Simulation summary

Task: estimate the PBEsol result for Pt₂CdGa in P4/mmm, no. 123.
Answer: elastic constant C13 161.8 GPa, elastic constant C33 223.7 GPa, elastic constant C44 52.94 GPa, Drude plasma energy (mean over directions) 6.591 eV, Drude plasma energy (in the basal plane) 6.090 eV and Drude plasma energy (along c) 7.494 eV

Task: estimate the r2SCAN+SOC result for Ti₄CP₂N in P3̄m1, no. 164.
Answer: volume 12 Å³ per atom

Task: estimate the PET-OMat-S+D3(BJ) (machine-learned potential) result for Ba3SrNb2O9 in P-3m1 (-2.4% biaxial strain in the (0001) plane).
Answer: energy relative to the unstrained cell 10.48 meV/atom and mean in-plane stress, positive in tension -4.511 GPa

Task: estimate the vdW-DF-cx result for NbMo2Rh in Ama2.
Answer: density of states within about 0.2 eV of the Fermi level 1.218 states/eV per atom

Q: What does LDA give for SnSeTe in P3̄m1, no. 164?
A: The volume is 26 Å³ per atom.

Task: estimate the HSE06+D3(BJ) result for TiMoReS₆ in Cm, no. 8 (at 3 GPa).
Answer: volume 16 Å³ per atom

Task: estimate the RS-DDH result for ordered Zn₀.₅Mg₀.₅Se₀.₂₅Te₀.₇₅ in R3m, no. 160 (+2% uniaxial strain along [11-20], other dimensions held).
Answer: calculated band gap 2.4 eV

Task: estimate the r2SCAN result for wurtzite-stannite MgCu₂SiS₄ (+0.5% biaxial strain in the (001) plane).
Answer: volume 19 Å³ per atom
In the lab, unstrained MgCu2SiS4 (Pmn21) shows a volume of 18.83 Å³/atom (293 K, diffraction).

Task: estimate the PBEsol result for PtCu₂Al₃ in Cmmm, no. 65.
Answer: density of states within about 0.2 eV of the Fermi level 0.253 states/eV per atom, shear modulus (Hill average) 54.67 GPa, Young's modulus (Hill average) 146.8 GPa, Drude plasma energy (mean over directions) 6.551 eV, resistivity times mean free path, ρλ (mean over directions) 11.92 10⁻¹⁶ Ω m² and Poisson's ratio (Hill average) 0.343

Q: What does r2SCAN give for Si₇C in Amm2, no. 38?
A: The lowest optical phonon at the zone centre (negative if imaginary) is 105.1 cm⁻¹.

Task: estimate the GW (G0W0 from r2SCAN) result for Zn5S2SeTe2 in Cm (+2% biaxial strain in the (001) plane, other dimensions held).
Answer: calculated smallest direct gap 2.142 eV

Q: What does PBEsol give for hexagonal lanthanum sesquioxide (+1.5% uniaxial strain along [1-100])?
A: The volume is 16 Å³ per atom.
Measurements on unstrained La2O3 (Ia-3) find a volume of 18.62 Å³/atom (diffraction).